Formula & Symmetry & Case & Theory & Remark & Result & observed \\
\hline
MnGe (manganese monogermanide) & P6/mmm & fixed MnSn cell & r2SCAN meta-GGA & - & DOS within ~0.2 eV of E$_{F}$ 0.747 states/eV per atom; spin polarisation in the vicinity of the Fermi level -35.28 %; maximum local spin moment 3.742 μ_B & unstrained MnGe (B20 cubic, P213): ordered moment 1.83 μB (for Mn, 10 K, neutron powder diffraction) \\
MgAgCl3 & R-3 & +1.5% biaxial strain in the (0001) plane & r2SCAN meta-GGA & - & lattice constant a 6.620 Å; unit-cell edge length c 17.83 Å; mass density 3.511 g/cm^3; avg. NN distance r$_{NN}$ 2.538 Å; smallest first-neighbour distance of chlorine 2.516 Å; d$_{max}$ from Cl to its first coordination shell 2.627 Å & - \\
CaCuF$_{6}$ & R$\bar{3}$ & ε$_{biax}$ = +1.6% in the (0001) plane, all other strains zero & SevenNet-l3i5 (machine-learned potential) & - & energy relative to the unstrained structure 0.584 meV per atom; ⟨σ$_{∥}$⟩ (tension positive) 0.396 GPa & - \\
LaHf$_{2}$In$_{3}$ & P4/mmm & - & r2SCAN meta-GGA & - & DOS within ~0.2 eV of E$_{F}$ 0.637 states/eV per atom & - \\
TaWMoSi$_{6}$ & Fmm2 & - & DFT-LDA & - & atomic volume 14 Å3/atom & - \\
Sr$_{2}$NiCuSb$_{2}$ & P$\bar{6}$m2 & - & DFT-LDA & - & ΔE$_{f}$ -0.6 eV atom⁻¹ & - \\
Zr$_{3}$B$_{4}$ & Immm & - & r2SCAN+D3(BJ)-ATM & - & ΔE$_{f}$ -0.9 eV atom⁻¹ & - \\
AuInS$_{4}$ & C2/m & - & r2SCAN meta-GGA & without LO-TO splitting & maximum zone-center phonon frequency (no LO-TO splitting) 348 cm⁻¹ & - \\
ZB gallium(III) arsenide & - & ε$_{biax}$ = -1% in the (110) plane & DFT-LDA & - & theoretical E$_{g}$ 0.4 eV & unstrained GaAs (zincblende, F-43m): band gap 1.42 eV (298 K) \\
Mg3HgZn2S2Se4 & P1 & - & DFT (PBEsol) & - & static dielectric constant ε$_{0}$ 10 & - \\
Li$_{3}$TaO$_{4}$ (lithium orthotantalate) & C2/m & - & DFT (PBEsol) & - & min. optical phonon freq. at Γ (imag. as negative) 102.0 cm⁻¹; mean electronic dielectric constant ε$_{∞}$ 4.018; mean long-wavelength refractive index 2.004 & - \\
MoRhCu & Imm2 & - & DFT (PBEsol) & doubtful & intrinsic resistivity at 300 K 24 μΩ cm & - \\
SiF$_{4}$ (tetrafluorosilane) & I$\bar{4}$3m & at p = 4 GPa & HSE06+D3 & without LO-TO splitting & maximum zone-center phonon frequency (no LO-TO splitting) 989 cm⁻¹ & - \\
AuCuIn2O4 & P-6m2 & at 4 GPa & r2SCAN meta-GGA & - & atomic volume 14 Å3/atom & - \\
Mg$_{4}$CoPt$_{3}$Sb$_{4}$ & P$\bar{4}$3m & - & r2SCAN meta-GGA & - & ΔE$_{f}$ -0.6 eV atom⁻¹ & - \\
wurtzite cadmium telluride & P6$_{3}$mc & +3% [11$\bar{2}$0]/[1$\bar{1}$00] shear strain & TASK & - & theoretical lowest direct bandgap 1.892 eV & CdTe (P63mc): band gap 1.47 eV (film, UV-Vis absorption) \\
MnFeAl$_{2}$ & P4/mmm & ε$_{biax}$ = +2% in the (100) plane & r2SCAN meta-GGA & without LO-TO splitting & maximum zone-center phonon frequency (no LO-TO splitting) 361 cm⁻¹ & - \\
ScNiAs & F$\bar{4}$3m & ε$_{biax}$ = -0.5% in the (001) plane & HSE06 hybrid DFT & - & theoretical E$_{g}$ 0.7 eV & - \\
PbSn3Se4 & Cmmm & - & r2SCAN meta-GGA & without LO-TO splitting & maximum zone-center phonon frequency (no LO-TO splitting) 147 cm⁻¹ & - \\
BaSrPdGa & R3m & - & DFT (PBEsol) & - & atomic volume 35 Å3/atom & - \\
Rb$_{2}$YBiTe$_{4}$ & P2/m & - & r2SCAN meta-GGA & doubtful & average electron effective mass 0.28 m_0 & - \\
Li2TeIBr5 & Cm & +2% uniaxial strain along [100] & optB88-vdW & without LO-TO splitting & maximum zone-center phonon frequency (no LO-TO splitting) 270 cm⁻¹ & - \\
Pb$_{4}$F$_{4}$I$_{3}$Br & I4mm & - & HSE06 hybrid DFT & - & theoretical lowest direct bandgap 2.787 eV & - \\
ScAlO$_{3}$ (scandium aluminate) & R$\bar{3}$ & - & DFT (PBEsol) & - & average electron effective mass 2.51 m_0 & - \\
CdZn$_{5}$Te$_{6}$ & R3m & - & r2SCAN meta-GGA & - & hole effective mass m$_{h}$* harmonically averaged over directions 0.335 m_0 & - \\
YRhTe & F-43m & - & DFT-LDA & - & hole effective mass m$_{h}$* harmonically averaged over directions 0.165 m_0; Hill shear modulus 52.32 GPa; polycrystalline Young's modulus (Hill) 136.8 GPa; elastic modulus C$_{11}$ 193.7 GPa; elastic modulus C$_{12}$ 80.23 GPa & - \\
Cd3HgZn3S7 & R3m & - & DFT-LDA & - & atomic volume 22 Å3/atom & - \\
BaPbO3 & C2/m & - & DFT (PBEsol) & - & min. optical phonon freq. at Γ (imag. as negative) 61.56 cm⁻¹ & - \\
SnSi$_{4}$Ge$_{2}$C & Pm & ε$_{biax}$ = +2% in the (001) plane & PET-OMAD-S (machine-learned potential) & - & energy relative to the unstrained structure 7.342 meV per atom; ⟨σ$_{∥}$⟩ (tension positive) 3.030 GPa & - \\
CdZnSeTe & R3m & - & PBEsol on HSE06 bands + SOC & - & mobility of holes parallel to the basal plane at T = 300 K 181.3 cm²/(V s); c-axis hole mobility at 300 K 44.95 cm²/(V s); average hole drift mobility in the plane of strain at 300 K 113.1 cm²/(V s); hole mobility perpendicular to the strained plane at 300 K 181.3 cm²/(V s) & - \\
NaBeP & P-6m2 & - & AM05 & - & atomic volume 17 Å3/atom & - \\
Cu$_{2}$NiAl$_{3}$ & P4/mmm & - & mBEEF & - & DOS within ~0.2 eV of E$_{F}$ 0.212 states/eV per atom & - \\